formula & symmetry & method & atomic volume [Å3/atom] & measured \\
\hline
MnNi & P4/mmm & DFT-PBE & 11.7 & volume = 11.89 Å³/atom (diffraction) \\
magnesite (MgCO3) & R-3c & rev-vdW-DF2 & 9.4 & volume = 9.30 Å³/atom (diffraction) \\
PdPb2 & I4/mcm & optB86b-vdW & 23.6 & volume = 22.95 Å³/atom (diffraction) \\
6H-B Ba3NiSb2O9 & - & r²SCAN+rVV10 & 13.8 & volume = 14.15 Å³/atom (diffraction) \\
CoB & Pnma & vdW-DF-cx & 7.6 & volume = 7.86 Å³/atom (diffraction) \\
half-Heusler LuPtBi & - & BLYP & 26.2 & - \\
Ta3N5 & Cmcm & DFT (r2SCAN) & 12.8 & volume = 12.82 Å³/atom (diffraction) \\
KYbSiS4 & P2_1 & r²SCANh & 24.4 & volume = 24.10 Å³/atom (298 K, diffraction) \\